Within OFR2, Ba$_2$CuF$_6$ (I4/mmm) is found to have an average DOS within approximately ±0.2 eV of the Fermi level of 0.093 states/eV per atom, a spin polarization near E$_F$ of -99.98 % and a highest spin moment of any atom of 0.718 Bohr magnetons. Within WC, MgAu$_2$Ga (Fm-3m) (remark: without LO-TO splitting) is found to have a top zone-centre optical mode of 245 cm-1. In the lab, PbSnO3 (Fd-3m) shows a band gap of 2.8 eV (powder, UV-vis diffuse reflectance). PbSnO$_3$ (R-3) was studied in HSE06 hybrid DFT (remark: doubtful: it relaxed to a cell whose proportions differ from the given one's by over 8%), where its computed band gap equals 4.50 eV. Y$_2$Mo$_2$O$_7$ (Fd-3m) (uniaxially strained by +0.8% along [001]) was studied in GGA-PBEsol, where its average DOS within approximately ±0.4 eV of the Fermi level equals 0.303 states/eV per atom, its spin polarization near E$_F$ equals 83.80 %, its highest spin moment of any atom equals 1.075 Bohr magnetons, its energy relative to the unstrained structure equals 0.540 meV per atom and its stress along the uniaxial loading direction (positive for tension) equals 1.917 GPa. Within r2SCAN meta-GGA, Au2GeO3 (Cc) is found to have a computed band gap of 0.73 eV. CoRu2Sb (Fm-3m) was studied in r²SCAN-L, where its volume per atom equals 14.6 A^3/atom. Mo$_2$TiS$_2$Se$_4$ (P-3m1) was studied in DFT-LDA, where its average DOS within approximately ±0.2 eV of the Fermi level equals 0.377 states/eV per atom. Ti$_7$In$_4$ (R-3m) (uniaxially strained by +1% along [0001]) was studied in DFT-LDA (remark: doubtful), where its magnetic moment equals 0.00 μB per atom.